According to HSE06@PBE, Cd2SSe (space group P-4m2) (-0.8% biaxial strain in the (001) plane) has a theoretical band-gap energy of 1.62 eV. According to HSE06@PBE, rock-salt NaBr (space group Fm-3m) has a theoretical band-gap energy of 5.31 eV. In experiments on it, the band gap is 7.1 eV. According to vdW-DF, antifluorite Li2Te (space group Fm-3m) (+1.2% uniaxial strain along [111]) has a theoretical band-gap energy of 3.17 eV. At the LDA level, VSe (space group P6₃/mmc) (keeping the VP lattice) shows a theoretical band-gap energy of 0.00 eV.